First-principles data

| formula | space group | system | functional | remark | result | experimental value |
|---|---|---|---|---|---|---|
| Ag5Pt | Pmmm, No. 47 | - | HSE06 | - | density of states N(E) averaged over approximately EF ± 0.2 eV 0.223 states/eV per atom | - |
| RuW2C2N | Amm2 | - | SOGGA | - | heat of formation -0.09 eV atom⁻¹ | - |
| Na2AsPS4 | P1 | +1% uniaxial strain along [001] | TASK | - | calculated band gap 2.18 eV | - |
| ScYAl2N4 | P2/m, No. 10 | - | SCAN0 | - | calculated band gap 2.79 eV | - |
| K4HClBr2 | P2/m | +2.25% biaxial strain in the (001) plane, other dimensions held | PET-MAD-S 1.6 (machine-learned potential) | - | strain energy per atom 3.326 meV per atom; average in-plane normal stress (+ tensile, − compressive) 0.708 GPa | - |
| MgSn2S2Se | Immm, No. 71 | on the lattice of MgPb2S2Se | HSE06 | - | mean distance to the closest neighbouring atom 2.812 Å; average Sn-site bond length (6 nearest neighbors) 2.974 Å | - |
| K2LuGaO4 | P2/m, No. 10 | - | r²SCAN | - | atomic volume 13.7 Å^3/atom | - |
| VRh | Cmmm | +1.6% uniaxial strain along [001] | SevenNet-l3i5 (machine-learned potential) | without LO-TO splitting | highest Γ-point phonon frequency 252 cm^-1 | - |
| indium monoselenide | I4/mmm, No. 139 | - | rev-vdW-DF2 | - | atomic volume 25.2 Å^3/atom | - |
| BAl2N3 | Cmc21, No. 36 | - | PET-OMAD-S (machine-learned potential) | - | atomic volume 8.7 Å^3/atom | - |
| Zr4NiCu3 | P4/mmm, No. 123 | - | PET-OMat-S (machine-learned potential) | - | modulus of rigidity (Hill average) 22.58 GPa; Young's modulus (Voigt–Reuss–Hill average) 63.69 GPa; elastic stiffness constant C11 135.7 GPa; elastic stiffness constant C12 110.9 GPa; elastic stiffness constant C13 111.1 GPa; elastic stiffness constant C33 131.5 GPa | - |
| ZrNbMo | I4mm, No. 107 | - | r²SCAN | - | ρ0λ within the basal plane 6.998 10⁻¹⁶ Ω m²; ρλ along the c-axis 12.68 10⁻¹⁶ Ω m² | - |
| ordered Hg0.8Zn0.2S | I-4m2, No. 119 | +1% uniaxial strain along [100] | PBEsol | - | atomic volume 24.1 Å^3/atom | - |
| hexagonal diamond tin | P63/mmc, No. 194 | - | MACE-MPA-0 (machine-learned potential) | - | atomic volume 35.6 Å^3/atom | Sn (I41/amd): volume = 27.06 Å³/atom (298 K, diffraction) |
| calcium magnesium silicide | F-43m, No. 216 | - | PBEsol+D3 | without LO-TO splitting | highest Γ-point phonon frequency 285 cm^-1 | - |
| ordered HgSe0.75Te0.25 | R3m, No. 160 | - | HISS+SOC | - | atomic volume 29.9 Å^3/atom | - |
| CaZr2Ag2 | I4/mmm, No. 139 | on the lattice of CaZr2Pt2 | HSE06 | - | density of states N(E) averaged over approximately EF ± 0.2 eV 1.109 states/eV per atom | - |
| CaCu2In | Fm-3m, No. 225 | - | r²SCAN-L | - | heat of formation -0.14 eV atom⁻¹ | - |
| Na4Au2PSb | Amm2 | - | PBEsol+D3(BJ)-ATM+SOC | - | atomic volume 21.7 Å^3/atom | - |
| Y2Fe2CSi2 | C2/m, No. 12 | at 1.5 GPa | PET-OMat-S (machine-learned potential) | - | lowest optical phonon frequency at Γ (imaginary shown as negative) 154.6 cm^-1 | - |
| Cs2GeCl5I | I4mm, No. 107 | +1.5% biaxial strain in the (110) plane | r²SCAN+D3(BJ) | - | atomic volume 32.6 Å^3/atom | - |
| MgLa2SiO6 | R-3 | - | PET-OMat-S (machine-learned potential) | - | elastic stiffness constant C44 97.32 GPa; Voigt-Reuss-Hill Poisson ratio ν_VRH 0.245; polycrystalline P-wave velocity 6.818 km/s; shear sound speed (polycrystalline) 3.961 km/s; θD from the mean sound velocity 582.5 K | - |
| B2NP | R3m, No. 160 | - | HSE06 | - | a 2.891 Å; unit-cell edge length c 14.38 Å; ρ 3.188 g/cc; mean distance to the closest neighbouring atom 1.681 Å; shortest center-to-vertex distance in the B coordination polyhedron 1.573 Å; longest center-to-vertex distance in the B coordination polyhedron 1.958 Å | - |
| YLu3Zr2P6 | Amm2, No. 38 | -1.5% biaxial strain in the (010) plane | HSE06 | - | calculated band gap 0.00 eV | - |
| Ga2AlPAs2 | I-4m2, No. 119 | - | r²SCAN | - | a 3.960 Å; unit-cell edge length c 16.78 Å; ρ 4.383 g/cc; mean distance to the closest neighbouring atom 2.414 Å; shortest center-to-vertex distance in the As coordination polyhedron 2.441 Å; longest center-to-vertex distance in the As coordination polyhedron 2.445 Å | - |
| Sb2STeSe | P2/m | - | r²SCAN | doubtful: it includes the strain energy of another functional's geometry | heat of formation -0.22 eV atom⁻¹ | - |
| Mg6GeO8 | Fm-3m, No. 225 | - | WC | - | electron effective mass m* 0.36 mₑ | - |
| MgLa2Ag | Fm-3m, No. 225 | - | AM05 | - | density of states N(E) averaged over approximately EF ± 0.2 eV 1.262 states/eV per atom; Fermi-surface average of vF 3.032 10⁵ m/s | - |
| ZnMoO4 | C2/c | - | HISS | - | atomic volume 11.4 Å^3/atom | ZnMoO4 (P-1): volume = 14.27 Å³/atom (diffraction) |
| NiAs-type ScTe | P63/mmc | +1.5% uniaxial strain along [11-20] | LDA | - | lowest optical phonon frequency at Γ (imaginary shown as negative) 124.3 cm^-1 | - |
| ZrTi2MoGe2 | P4mm, No. 99 | - | PBEsol | - | calculated band gap 0.00 eV | - |
| Cr2FeAl | Pmmm, No. 47 | +2.4% biaxial strain in the (001) plane, other dimensions held | PET-OMat-S (machine-learned potential) | - | strain energy per atom 12.57 meV per atom; average in-plane normal stress (+ tensile, − compressive) 6.934 GPa | - |